Computed values

At the rev-vdW-DF2 level, NbWSe4 (P-3m1) (-0.8% biaxial strain in the (0001) plane) shows an electronic density of states near the Fermi level (within about 0.4 eV) of 0.416 states/eV per atom, an elastic strain energy of 1.872 meV per atom and a mean in-plane stress (negative in compression) of -1.676 GPa.

According to LDA, Sn5Cu3O8 (P4mm) (remark: doubtful: it includes the strain energy of another functional's geometry) has a formation energy per atom of -1.16 eV per atom.

According to PBE, L10 PdPt (P4/mmm, #123) has a mean atomic volume of 15.4 Å^3/atom.

At the PBE level, Sn2CuPt (Pnnm, #58) shows a longest Pt–neighbour distance in the first coordination sphere of 2.768 Å.

According to PBEsol0, V4SrCs2O12 (P4/mmm, #123) (+3% uniaxial strain along [001]) has a theoretical electronic band gap of 4.80 eV.

At the LDA level, BiLiSCl2 (Cmcm, #63) shows a theoretical lowest direct band-gap energy E_dir of 2.273 eV.

According to SevenNet-l3i5 (machine-learned potential), CaGa2 (P63/mmc) has a formation energy per atom of -0.51 eV per atom. Measurements on CaGa2 (P63/mmc) find a formation enthalpy of -116 kJ/mol (give or take 0.05, at 298 K, by liquid-gallium solution calorimetry).

According to PBE, zirconium(IV) carbide (Fm-3m, #225) (on the lattice of TiC) (remark: without LO-TO splitting) has a highest optical phonon frequency at Γ of 636 1/cm.

At the r2SCAN level, In6O (R-3m, #166) shows a mean atomic volume of 30.6 Å^3/atom.

At the PBE level, HfSiC2 (Pm, #6) (remark: doubtful: the gap is so narrow that the bands may be inverted) shows an electron band mass of 0.68 m_0.

At the PBE level, zinc germanium dinitride (R-3m, #166) (remark: doubtful) shows an average ε_∞ of 8.984 and a directionally averaged long-wavelength refractive index of 2.997. When ZnGeN2 (alloy, P63mc) is measured, the refractive index is 2.35 (film, at 632.8 nm, rutile prism coupling).

According to r2SCAN, NbTa2N3 (R32, #155) has an elastic tensor component C44 of 242.8 GPa, a Poisson's ratio ν_H in the Hill approximation of 0.212, a longitudinal sound velocity v_l (polycrystalline) of 7.331 km/s, a v_t (polycrystal) of 4.433 km/s and a θ_D from elastic constants of 660.0 K.